First-principles data

## CsRh48Te8 (space group P2/m)
r2SCAN+rVV10 results
volume: 18.5 Å³ per atom

## Sr$_{2}$LaN$_{2}$Cl (space group P$\bar{3}$m1)
r2SCAN meta-GGA results
volume: 21.4 Å³ per atom

## ThNF (space group R$\bar{3}$m)
r2SCAN+rVV10 results
volume: 15.5 Å³ per atom

## GdIn31As32 (space group P-43m)
r2SCAN+rVV10 results
volume: 28.3 Å³ per atom

## Mg2P7Br (space group P-31m)
r2SCAN meta-GGA results
volume: 28.9 Å³ per atom

## Sc$_{4}$N$_{3}$Br (space group P3m1)
r2SCAN meta-GGA results
volume: 13.6 Å³ per atom

## Sr3Pt2 (space group R-3)
r2SCAN meta-GGA results
volume: 29.8 Å³ per atom

## BaAs2 (space group P21/c)
r2SCAN+rVV10 results
volume: 29.9 Å³ per atom
expt.: BaAs2 (Pc): volume 28.99 Å³/atom (diffraction)